{"formula": "MgV2F10", "sg": "C2/m", "xc": "r2SCAN meta-GGA", "largest spin moment on one atom [μB]": 0.960}
{"formula": "Fe3GaO6", "sg": "R3", "case": "-0.5% biaxial strain in the (0001) plane", "xc": "DFT-LDA", "largest spin moment on one atom [μB]": 3.615}
{"formula": "LiMnPO₄", "sg": "R3̄", "xc": "HSE06 hybrid DFT", "remark": "not the ground state", "largest spin moment on one atom [μB]": 4.578, "experiment": "LiMnPO4 (Pnma): ordered moment = 4.29 μB (for Mn)"}
{"formula": "layered Li2MnO3", "sg": "C2/m", "case": "at 9 GPa", "xc": "DFT-LDA", "largest spin moment on one atom [μB]": 2.478, "experiment": "Li2MnO3 (C2/m) at ambient pressure: ordered moment = 2.296 μB (single crystal, for Mn, 10 K, single-crystal neutron diffraction)"}
{"formula": "MnGeO₃ ilmenite", "case": "-1% [0001] uniaxial strain", "xc": "DFT (PBEsol)", "largest spin moment on one atom [μB]": 4.279, "energy relative to the unstrained cell [meV/atom]": 0.690, "uniaxial stress, positive in tension [GPa]": -1.910, "experiment": "unstrained MnGeO3 (R-3): ordered moment = 4.6 μB (for Mn, 4.2 K, time-of-flight neutron powder diffraction)"}
{"formula": "CrFe₂As₆", "sg": "P2/m", "xc": "DFT (PBE)", "largest spin moment on one atom [μB]": 2.030}
{"formula": "KGd₂Cu₃S₅", "sg": "Cmcm", "xc": "PBE+U", "largest spin moment on one atom [μB]": 6.860}
{"formula": "KMnCu₂F₇", "sg": "C2/m", "xc": "PBE+U", "largest spin moment on one atom [μB]": 4.420}
{"formula": "CrAl₂N₃", "sg": "Pmmn", "case": "fixed TiAl₂N₃ cell", "xc": "r2SCAN meta-GGA", "largest spin moment on one atom [μB]": 2.842}
{"formula": "CuZr", "sg": "Pm3̄m", "xc": "DFT-LDA", "remark": "doubtful", "largest spin moment on one atom [μB]": 0.000}
{"formula": "GdCu₅Sn", "sg": "Pnma", "xc": "PBE+U", "largest spin moment on one atom [μB]": 6.920}
{"formula": "Cr₇PtO₁₂", "sg": "R3̄", "xc": "PBE+U", "largest spin moment on one atom [μB]": 3.100}
{"formula": "NaMnAlF6", "sg": "P321", "xc": "r2SCAN meta-GGA", "largest spin moment on one atom [μB]": 4.650}
{"formula": "Cd₄Mn₂Se₃Te₃", "sg": "Pm", "case": "-2.4% biaxial strain parallel to (001)", "xc": "RPBE", "largest spin moment on one atom [μB]": 4.221}
{"formula": "Gd₂LaNi₄P₄", "sg": "Immm", "xc": "PBE+U", "largest spin moment on one atom [μB]": 6.900}
{"formula": "Ca₄Mn₂O₇", "sg": "Cmce", "xc": "PBE+U", "largest spin moment on one atom [μB]": 3.700}